Relaxed structures from a DFT study of Br on S's site in CdS (F-43m)

They can include metastable forms and reference structures, such as a clean host or a free molecule. Learned potentials proposed many of the starting structures, and made any amorphous part.

A periodic cell (BrCd27S26, charge +1), relaxed in r2SCAN:
54
Lattice="-8.8163 0 8.8163 0 8.8163 8.8163 -8.8163 8.8163 0" pbc="T T T"
Cd -5.875 2.945 2.938
Cd -0.177 3.129 3.121
Cd -5.711 8.654 3.104
S -4.404 4.404 4.408
S -7.369 7.329 4.422
S -10.295 10.26 4.423
Cd -2.936 2.946 5.878
Cd -11.753 5.885 5.877
Cd -5.871 5.882 5.874
Cd -8.807 8.828 5.908
Cd -2.937 8.809 5.875
Cd -5.88 11.752 5.911
S -7.374 4.421 7.328
S -10.286 7.346 7.343
S -4.406 7.34 7.347
S -13.207 10.259 7.333
S -10.282 13.221 7.347
S -7.343 10.281 7.359
Cd -5.698 3.123 8.635
Cd -0.158 8.659 8.653
Cd -8.811 5.918 8.817
Cd -2.936 5.881 8.812
Cd -11.722 8.829 8.822
Cd -5.873 8.817 8.813
Cd -8.817 11.761 8.814
Cd -2.969 11.756 8.818
Cd -5.88 14.672 8.82
S -10.298 4.421 10.257
S -13.207 7.331 10.262
S -7.345 7.352 10.285
Br -16.159 10.275 10.286
S -10.273 10.283 10.286
S -4.414 10.282 10.284
S -13.206 13.235 10.313
S -7.343 13.212 10.283
S -10.294 16.145 10.308
Cd -5.879 5.916 11.748
Cd -2.964 8.827 11.748
Cd -11.723 11.752 11.749
Cd -8.807 14.667 11.748
Cd -11.753 5.883 11.758
Cd -8.817 8.818 11.754
S -10.281 7.341 13.224
S -13.206 10.307 13.241
S -7.346 10.282 13.212
S -16.129 13.237 13.243
S -10.287 13.226 13.226
S -13.218 16.16 13.227
Cd -8.817 5.881 14.694
Cd -5.88 8.827 14.66
Cd -8.812 11.754 14.658
S -10.299 10.308 16.145
S -16.136 16.146 16.149
S -13.22 13.227 16.159

A periodic cell (BrCd27S26, charge +1), relaxed in r2SCAN with forces of up to 0.14 eV/Å left:
54
Lattice="-8.8163 0 8.8163 0 8.8163 8.8163 -8.8163 8.8163 0" pbc="T T T"
Cd -5.876 2.962 2.934
Cd -8.782 5.903 2.941
Cd -0.202 3.122 3.103
Cd -5.736 8.776 3.128
S -4.401 4.405 4.412
S -7.358 7.369 4.438
S -10.289 10.24 4.405
Cd -2.931 2.93 5.857
Cd -11.746 5.912 5.886
Cd -5.868 5.896 5.864
Cd -8.815 8.836 5.93
Cd -2.939 8.816 5.878
Cd -5.868 11.811 5.954
S -7.374 4.432 7.328
S -13.2 10.249 7.321
S -10.291 13.218 7.328
S -4.405 7.345 7.351
S -10.295 7.364 7.37
S -7.345 10.309 7.364
Cd -5.698 3.119 8.603
Cd -0.2 8.605 8.598
Cd -8.81 5.922 8.817
Cd -2.959 5.854 8.808
Cd -5.879 8.832 8.81
Cd -8.814 11.795 8.822
Cd -2.971 11.77 8.819
Cd -14.686 5.922 8.866
Cd -11.736 8.842 8.854
Br -16.195 10.288 10.244
S -10.303 4.435 10.254
S -13.211 7.381 10.313
S -7.344 7.359 10.286
S -10.268 10.309 10.297
S -4.415 10.293 10.282
S -13.229 13.209 10.312
S -7.339 13.241 10.292
S -10.312 16.128 10.295
Cd -5.879 5.916 11.743
Cd -2.97 8.821 11.729
Cd -11.764 5.902 11.763
Cd -8.813 8.833 11.755
Cd -11.691 11.801 11.763
S -10.278 7.351 13.227
S -7.341 10.296 13.216
S -16.127 13.205 13.207
S -10.26 13.271 13.238
S -13.218 16.159 13.219
S -13.182 10.368 13.272
Cd -8.814 5.854 14.659
Cd -5.882 8.828 14.655
Cd -8.812 11.765 14.661
S -16.137 16.124 16.119
S -10.298 10.32 16.151
S -13.212 13.284 16.201

A periodic cell (BrCd64S63, charge +1), relaxed in r2SCAN:
128
Lattice="-11.755 0 11.755 0 11.755 11.755 -11.755 11.755 0" pbc="T T T"
Cd -2.962 5.903 2.94
Cd -5.856 8.797 2.941
Cd -0.186 3.13 3.125
Cd -8.642 11.581 3.114
S -4.404 4.404 4.405
S -7.35 7.348 4.405
S -10.312 10.265 4.429
S -13.244 13.2 4.428
Cd -2.963 2.942 5.902
Cd -5.877 5.881 5.878
Cd -0.001 5.903 5.902
Cd -14.697 8.816 5.88
Cd -8.815 8.796 5.899
Cd -2.939 8.817 5.878
Cd -11.757 11.757 5.918
Cd -5.857 11.754 5.899
Cd -8.815 14.697 5.92
S -10.307 7.346 7.346
S -4.408 7.345 7.347
S -13.23 10.279 7.347
S -7.35 10.286 7.345
S -16.163 13.201 7.347
S -13.22 16.159 7.344
S -7.35 4.404 7.35
S -10.285 13.223 7.355
Cd -5.854 2.943 8.792
Cd -8.816 5.902 8.792
Cd -2.94 5.881 8.816
Cd -17.629 8.816 8.812
Cd -11.759 8.824 8.819
Cd -5.877 8.816 8.816
Cd -0.002 8.797 8.795
Cd -14.689 11.754 8.821
Cd -8.812 11.752 8.829
Cd -2.96 11.754 8.795
Cd -11.759 14.699 8.83
Cd -5.882 14.699 8.821
Cd -8.813 17.631 8.822
S -10.313 4.427 10.265
S -13.231 7.348 10.279
S -7.35 7.339 10.289
S -16.163 10.28 10.28
S -10.288 10.283 10.286
S -4.405 10.287 10.289
S -19.082 13.2 10.265
S -13.224 13.219 10.287
S -7.346 13.225 10.286
S -16.167 16.159 10.29
S -10.282 16.162 10.286
S -13.221 19.103 10.289
Cd -8.633 3.127 11.569
Cd -0.174 11.584 11.58
Cd -11.757 5.923 11.752
Cd -5.854 5.902 11.755
Cd -14.691 8.824 11.751
Cd -8.812 8.829 11.751
Cd -2.96 8.797 11.753
Cd -17.593 11.758 11.753
Cd -11.753 11.758 11.758
Cd -5.889 11.752 11.751
Cd -14.681 14.699 11.752
Cd -8.819 14.693 11.758
Cd -2.98 14.698 11.753
Cd -11.759 17.623 11.751
Cd -5.883 17.631 11.752
Cd -8.815 20.536 11.753
S -13.243 4.428 13.198
S -16.164 7.347 13.204
S -10.286 7.352 13.224
S -19.081 10.266 13.2
S -13.224 10.283 13.222
S -7.346 10.283 13.227
Br -22.04 13.225 13.226
S -16.157 13.223 13.226
S -10.285 13.222 13.225
S -4.414 13.223 13.224
S -13.224 16.162 13.227
S -7.346 16.161 13.222
S -16.162 19.102 13.245
S -10.285 19.094 13.224
S -13.244 22.021 13.249
S -19.083 16.182 13.251
Cd -8.815 5.922 14.695
Cd -11.759 8.83 14.698
Cd -5.881 8.824 14.697
Cd -14.682 11.752 14.698
Cd -8.819 11.758 14.691
Cd -2.978 11.757 14.694
Cd -17.594 14.697 14.696
Cd -11.752 14.693 14.691
Cd -5.89 14.699 14.697
Cd -14.689 17.63 14.697
Cd -8.812 17.623 14.697
Cd -11.757 20.534 14.694
S -13.22 7.34 16.161
S -16.165 10.287 16.161
S -10.283 10.283 16.163
S -19.084 13.248 16.184
S -13.224 13.226 16.163
S -7.347 13.219 16.162
S -22.013 16.182 16.184
S -16.163 16.168 16.169
S -10.288 16.162 16.163
S -19.095 19.102 16.169
S -13.23 19.101 16.169
S -16.162 22.035 16.168
Cd -8.813 8.824 17.628
Cd -11.759 11.752 17.619
Cd -5.881 11.755 17.627
Cd -14.69 14.699 17.627
Cd -8.812 14.699 17.619
Cd -17.629 17.64 17.636
Cd -11.759 17.63 17.626
S -13.221 10.287 19.105
S -16.163 13.242 19.102
S -10.286 13.223 19.094
S -19.095 16.169 19.104
S -13.232 16.169 19.1
S -22.019 19.103 19.104
S -16.163 19.102 19.102
S -19.096 22.035 19.101
Cd -8.815 11.757 20.529
Cd -11.759 14.697 20.529
Cd -14.699 17.64 20.566
S -13.244 13.249 22.022
S -16.164 16.169 22.034
S -19.095 19.101 22.035
S -22.015 22.022 22.02

A periodic cell (BrCd27S26, charge +1), relaxed in HSE06:
54
Lattice="-8.8163 0 8.8163 0 8.8163 8.8163 -8.8163 8.8163 0" pbc="T T T"
Cd -5.875 2.945 2.938
Cd -0.177 3.129 3.121
Cd -5.711 8.654 3.104
S -4.404 4.404 4.408
S -7.369 7.329 4.422
S -10.295 10.26 4.423
Cd -2.936 2.946 5.878
Cd -11.753 5.885 5.877
Cd -5.871 5.882 5.874
Cd -8.807 8.828 5.908
Cd -2.937 8.809 5.875
Cd -5.88 11.752 5.911
S -7.374 4.421 7.328
S -10.286 7.346 7.343
S -4.406 7.34 7.347
S -13.207 10.259 7.333
S -10.282 13.221 7.347
S -7.343 10.281 7.359
Cd -5.698 3.123 8.635
Cd -0.158 8.659 8.653
Cd -8.811 5.918 8.817
Cd -2.936 5.881 8.812
Cd -11.722 8.829 8.822
Cd -5.873 8.817 8.813
Cd -8.817 11.761 8.814
Cd -2.969 11.756 8.818
Cd -5.88 14.672 8.82
S -10.298 4.421 10.257
S -13.207 7.331 10.262
S -7.345 7.352 10.285
Br -16.159 10.275 10.286
S -10.273 10.283 10.286
S -4.414 10.282 10.284
S -13.206 13.235 10.313
S -7.343 13.212 10.283
S -10.294 16.145 10.308
Cd -5.879 5.916 11.748
Cd -2.964 8.827 11.748
Cd -11.723 11.752 11.749
Cd -8.807 14.667 11.748
Cd -11.753 5.883 11.758
Cd -8.817 8.818 11.754
S -10.281 7.341 13.224
S -13.206 10.307 13.241
S -7.346 10.282 13.212
S -16.129 13.237 13.243
S -10.287 13.226 13.226
S -13.218 16.16 13.227
Cd -8.817 5.881 14.694
Cd -5.88 8.827 14.66
Cd -8.812 11.754 14.658
S -10.299 10.308 16.145
S -16.136 16.146 16.149
S -13.22 13.227 16.159

A periodic cell (BrCd27S26, net moment 1 μB), relaxed in HSE06:
54
Lattice="-8.8163 0 8.8163 0 8.8163 8.8163 -8.8163 8.8163 0" pbc="T T T"
Cd -5.871 2.943 2.936
Cd -0.167 3.12 3.1
Cd -5.712 8.653 3.095
S -4.402 4.404 4.407
S -7.369 7.326 4.415
S -10.292 10.259 4.413
Cd -2.933 2.941 5.872
Cd -11.754 5.886 5.874
Cd -5.871 5.88 5.873
Cd -0.002 5.872 5.869
Cd -8.808 8.824 5.895
Cd -2.944 8.81 5.868
Cd -5.881 11.751 5.911
S -7.381 4.422 7.323
S -10.286 7.348 7.338
S -4.406 7.339 7.345
S -13.21 10.261 7.328
S -10.282 13.217 7.343
S -7.345 10.277 7.354
Cd -5.714 3.116 8.636
Cd -0.181 8.639 8.627
Cd -8.812 5.921 8.813
Cd -2.942 5.87 8.808
Cd -11.721 8.833 8.814
Cd -5.873 8.817 8.812
Cd -8.813 11.757 8.811
Cd -2.97 11.758 8.815
Cd -5.88 14.676 8.815
S -10.299 4.424 10.249
S -13.204 7.333 10.253
S -7.345 7.354 10.284
Br -16.171 10.267 10.271
S -10.272 10.284 10.284
S -4.412 10.282 10.281
S -13.214 13.23 10.31
S -7.339 13.21 10.279
S -10.3 16.135 10.304
Cd -5.878 5.916 11.747
Cd -2.96 8.824 11.742
Cd -11.725 11.753 11.748
Cd -8.805 14.662 11.743
Cd -11.754 5.883 11.755
Cd -8.818 8.818 11.752
S -10.283 7.341 13.221
S -13.213 10.309 13.234
S -7.344 10.283 13.208
S -16.128 13.232 13.235
S -10.29 13.227 13.222
S -13.217 16.161 13.222
Cd -5.879 8.826 14.657
Cd -8.815 11.752 14.652
S -10.306 10.311 16.137
S -16.138 16.142 16.138
S -13.22 13.229 16.156

A periodic cell (BrCd27S26, charge +1), relaxed in DD-RSH-CAM:
54
Lattice="-8.8163 0 8.8163 0 8.8163 8.8163 -8.8163 8.8163 0" pbc="T T T"
Cd -5.873 2.945 2.939
Cd -0.166 3.115 3.106
Cd -5.719 8.665 3.094
S -4.402 4.406 4.41
S -7.365 7.335 4.415
S -10.29 10.263 4.417
Cd -2.937 2.941 5.876
Cd -11.754 5.884 5.875
Cd -5.876 5.882 5.873
Cd -8.809 8.825 5.901
Cd -5.877 11.755 5.905
S -7.369 4.414 7.333
S -10.286 7.344 7.344
S -4.403 7.337 7.344
S -13.214 10.263 7.337
S -10.286 13.223 7.343
S -7.343 10.282 7.354
Cd -5.71 3.113 8.647
Cd -0.154 8.666 8.658
Cd -8.811 5.91 8.816
Cd -2.933 5.883 8.817
Cd -11.729 8.826 8.819
Cd -5.871 8.818 8.814
Cd -8.815 11.763 8.814
Cd -2.963 11.755 8.817
Cd -5.879 14.674 8.819
S -10.294 4.416 10.26
S -13.214 7.335 10.265
S -7.343 7.348 10.286
Br -16.16 10.28 10.286
S -10.277 10.283 10.287
S -4.41 10.282 10.285
S -13.21 13.231 10.308
S -7.342 13.216 10.286
S -10.289 16.152 10.307
Cd -2.96 8.826 11.748
Cd -8.81 14.672 11.749
Cd -11.755 5.882 11.752
Cd -5.877 5.909 11.751
Cd -8.816 8.818 11.757
Cd -11.728 11.755 11.752
S -10.285 7.338 13.227
S -13.211 10.303 13.236
S -7.344 10.284 13.218
S -16.136 13.231 13.237
S -10.285 13.225 13.225
S -13.217 16.161 13.225
Cd -8.812 5.884 14.697
Cd -11.752 8.816 14.694
Cd -5.879 8.825 14.665
Cd -8.813 11.755 14.664
S -10.293 10.305 16.152
S -13.218 13.226 16.162
S -16.138 16.154 16.156

A periodic cell (BrCd27S26, net moment 1 μB), relaxed in DD-RSH-CAM:
54
Lattice="-8.8163 0 8.8163 0 8.8163 8.8163 -8.8163 8.8163 0" pbc="T T T"
Cd -5.871 2.943 2.936
Cd -0.167 3.12 3.1
Cd -5.712 8.653 3.095
S -4.402 4.404 4.407
S -7.369 7.326 4.415
S -10.292 10.259 4.413
Cd -2.933 2.941 5.872
Cd -11.754 5.886 5.874
Cd -5.871 5.88 5.873
Cd -0.002 5.872 5.869
Cd -8.808 8.824 5.895
Cd -2.944 8.81 5.868
Cd -5.881 11.751 5.911
S -7.381 4.422 7.323
S -10.286 7.348 7.338
S -4.406 7.339 7.345
S -13.21 10.261 7.328
S -10.282 13.217 7.343
S -7.345 10.277 7.354
Cd -5.714 3.116 8.636
Cd -0.181 8.639 8.627
Cd -8.812 5.921 8.813
Cd -2.942 5.87 8.808
Cd -11.721 8.833 8.814
Cd -5.873 8.817 8.812
Cd -8.813 11.757 8.811
Cd -2.97 11.758 8.815
Cd -5.88 14.676 8.815
S -10.299 4.424 10.249
S -13.204 7.333 10.253
S -7.345 7.354 10.284
Br -16.171 10.267 10.271
S -10.272 10.284 10.284
S -4.412 10.282 10.281
S -13.214 13.23 10.31
S -7.339 13.21 10.279
S -10.3 16.135 10.304
Cd -5.878 5.916 11.747
Cd -2.96 8.824 11.742
Cd -11.725 11.753 11.748
Cd -8.805 14.662 11.743
Cd -11.754 5.883 11.755
Cd -8.818 8.818 11.752
S -10.283 7.341 13.221
S -13.213 10.309 13.234
S -7.344 10.283 13.208
S -16.128 13.232 13.235
S -10.29 13.227 13.222
S -13.217 16.161 13.222
Cd -5.879 8.826 14.657
Cd -8.815 11.752 14.652
S -10.306 10.311 16.137
S -16.138 16.142 16.138
S -13.22 13.229 16.156
